First-principles data

rocksalt GeS / rev-vdW-DF2 / density: 4.389 g/cm³ / mean distance to the nearest neighbour: 2.705 Å / lattice constant a: 5.411 Å / shortest distance from Ge to another atom: 2.705 Å [observed: GeS (amorphous): density = 3.31 g/cm³]
Ni5 Pd1 Sn2 (No. 25), shear strain of +2.25% between the [100] and [010] directions / DFT-PBE / mean distance to the nearest neighbour: 2.584 Å / shortest distance from Ni to its first shell of neighbours: 2.550 Å / longest distance from Ni to its first shell of neighbours: 2.895 Å
Hf1 O8 Ti1 Zr2 (No. 121), uniaxial [100] strain of -1.5% / SevenNet-l3i5+D3(BJ) (machine-learned potential) / energy relative to the unstrained cell: 2.145 meV/atom / uniaxial stress, positive in tension: -4.051 GPa
rhombohedral BaTiO3 (R3m), +1.2% biaxial strain in the (0001) plane / DFT-PBE / mean electron effective mass: 2.41 electron masses [observed: BaTiO3 (P4mm): electron mass = 6.5 m_e (n-type)]
TaCu (P-6m2) / MACE-MPA-0 (machine-learned potential) (remark: without LO-TO splitting) / highest zone-center phonon frequency: 163 cm⁻¹
ordered Hf0.75Zr0.25O2 (No. 10) / revPBE (remark: doubtful: it includes the strain energy of another functional's geometry) / formation energy: -3.37 eV per atom
C1 Cu2 (No. 58) / PBEsol+D3(BJ) (remark: doubtful: it includes the strain energy of another functional's geometry) / formation energy: 0.92 eV per atom
Cu1 Ni2 Sn1 (No. 38) / DFT-PBE / lattice constant a: 4.294 Å / lattice constant b: 5.360 Å / lattice constant c: 9.350 Å / density: 9.249 g/cm³ / mean distance to the nearest neighbour: 2.577 Å / shortest distance from Cu to its first shell of neighbours: 2.483 Å
B1 Fe1 (No. 62), -0.5% biaxial strain parallel to (001) / DFT-PBEsol / volume: 7.7 Å³ per atom [observed: unstrained B1 Fe1 (Pnma): volume = 8.23 Å³/atom (300 K, diffraction)]
La1 Na1 O6 Ru2 (No. 121), +0.8% biaxial strain parallel to (001) / DFT-PBE / largest spin moment on one atom: 1.053 μB / energy relative to the unstrained cell: 1.272 meV/atom / mean in-plane stress, positive in tension: 2.213 GPa
C2 Ge1 Ti3 (No. 194), -2.4% biaxial strain parallel to (0001) / DFT-PBE / volume: 12.0 Å³ per atom
zincblende CdSe, -1.5% biaxial strain parallel to (111) / PBE+D3(BJ) / volume: 28.2 Å³ per atom [observed: unstrained CdSe (P63mc): volume = 28.05 Å³/atom (diffraction)]
stannite Cu2CdSnS4 (I-42m) / SevenNet-0 (machine-learned potential) / volume: 21.8 Å³ per atom
zinc-blende InSb (F-43m) / DFT-r2SCAN / volume: 35.2 Å³ per atom [observed: volume = 34.12 Å³/atom (diffraction)]
Mo1 N2 V1 (No. 164) / MACE-MPA-0 (machine-learned potential) / volume: 9.5 Å³ per atom
Mo1 Re1 Te4 (No. 8), shear strain of +1.5% between the [010] and [100] directions / PBE+D3(BJ) / density of states within about 0.2 eV of the Fermi level: 0.445 states/eV per atom / energy relative to the unstrained cell: 0.371 meV/atom / shear stress: 0.327 GPa
Ba1 O6 Pb1 Sn2 (No. 8) / DFT-PBEsol (remark: doubtful: it relaxed to a cell whose proportions differ from the given one's by over 8%) / formation energy: -1.87 eV per atom
Al1 In1 Mg1 O4 (No. 160), uniaxial [1-100] strain of +1% / DFT-r2SCAN / energy relative to the unstrained cell: 0.638 meV/atom / uniaxial stress, positive in tension: 1.841 GPa
M'-GdTaO4, +3% biaxial strain parallel to (100) / SevenNet-l3i5 (machine-learned potential) / volume: 13.5 Å³ per atom [observed: unstrained GdTaO4 (P2/c): volume = 12.61 Å³/atom (diffraction)]
Ag5 Ge2 (No. 166) / MACE-MPA-0 (machine-learned potential) (remark: without LO-TO splitting) / highest zone-center phonon frequency: 152 cm⁻¹
ordered Si0.5Sn0.5 (No. 156), +2% biaxial strain parallel to (11-20) / DFT-PBEsol / lattice constant a: 4.254 Å / lattice constant c: 10.70 Å / density: 4.438 g/cm³ / mean distance to the nearest neighbour: 2.537 Å / shortest distance from Si to its first shell of neighbours: 2.375 Å / longest distance from Si to its first shell of neighbours: 2.622 Å
Ag7 In1 O4 (No. 12) / SevenNet-l3i5 (machine-learned potential) (remark: doubtful: it relaxed to a cell whose proportions differ from the given one's by over 8%) / bulk modulus: 34 GPa
Ge3 Hf1 N8 Si2 (No. 6) / MACE-MPA-0 (machine-learned potential) / formation energy: -0.63 eV per atom
Cs1 Na1 Se1 (No. 129) / DFT-PBE / calculated smallest direct gap: 1.396 eV